First-principles data

| Formula | Space group | System | lab value | Theory | Remark | Result |
|---|---|---|---|---|---|---|
| ordered ZrS1.75Se0.25 | P3m1, trigonal | hafnium on the zirconium site (site 2 of 4), 1 out of 12 | - | PBEsol0 | - | calculated largest eigenvalue gap in the neighborhood of the Fermi level 1.912 eV; calculated highest occupied to lowest unoccupied eigenvalue gap 1.912 eV |
| platinum disulfide | Fd-3m, cubic | - | PtS2 (P-3m1): band gap 0.95 eV | DD-r2SCANH | - | calculated largest eigenvalue gap in the neighborhood of the Fermi level 2.096 eV; calculated highest occupied to lowest unoccupied eigenvalue gap 2.096 eV |
| Cu2ZnO4 | I41/amd, tetragonal | gallium on the zinc site, 1 out of 4 | - | r2SCAN+D3(BJ) | not the ground state | calculated largest eigenvalue gap in the neighborhood of the Fermi level 0.208 eV; calculated highest occupied to lowest unoccupied eigenvalue gap 0.000 eV |
| Li2YScSe4 | P2/m, monoclinic | neutral antisite yttrium on the lithium sublattice (site 2 of 2), 32-atom supercell | - | HSE06 | - | calculated largest eigenvalue gap in the neighborhood of the Fermi level 1.774 eV; calculated highest occupied to lowest unoccupied eigenvalue gap 0.000 eV |
| RbAlC2O6 | R-3, rhombohedral | - | - | DD-RSH-CAM | - | calculated largest eigenvalue gap in the neighborhood of the Fermi level 10.11 eV; calculated highest occupied to lowest unoccupied eigenvalue gap 10.11 eV |
| NaLaCoWO6 | P21/m, monoclinic | neutral cobalt vacancy, 40-atom supercell | - | PBE0 | doubtful | calculated largest eigenvalue gap in the neighborhood of the Fermi level 1.037 eV |
| MgSb2P2O10 | P1, triclinic | carbon on the phosphorus site (site 1 of 2), 1 out of 6 | - | r2SCAN | - | calculated largest eigenvalue gap in the neighborhood of the Fermi level 1.433 eV; calculated highest occupied to lowest unoccupied eigenvalue gap 0.501 eV |
| Sr2CuGaO3S | P4/nmm, tetragonal | tin on the gallium site, with 25% tin | undoped Sr2CuGaO3S (P4/nmm): band gap 2.43 eV (powder, diffuse reflectance) | HSE06 | doubtful | calculated largest eigenvalue gap in the neighborhood of the Fermi level 0.595 eV; total magnetic moment per cell 0.500 Bohr magnetons; largest atomic spin magnetic moment 0.077 Bohr magnetons |